RhHg2 (P4/mmm): calculated and measured properties

### Formation energy
| source | value | notes |
|---|---|---|
| DFT-PBE | -0.017 eV/atom | calculated |
| r2SCAN+rVV10 | -0.049 eV/atom | calculated |
| rev-vdW-DF2 | 0.019 eV/atom | calculated |
| DFT-r2SCAN | -0.053 eV/atom | calculated |
| experiment | -13.6 kcal/mol, or -0.197 eV/atom | formation enthalpy, vapour pressure |

### Lattice constant a
| source | value | notes |
|---|---|---|
| DFT-r2SCAN | 4.583 Å | calculated |
| experiment | 4.551 Å | PtHg2 type |

### Volume
| source | value | notes |
|---|---|---|
| DFT-r2SCAN | 21.24 Å³/atom | calculated |
| rev-vdW-DF2 | 21.41 Å³/atom | calculated |
| DFT-PBE | 21.96 Å³/atom | calculated |
| r2SCAN+rVV10 | 20.86 Å³/atom | calculated |
| experiment | 20.70 Å³/atom | diffraction |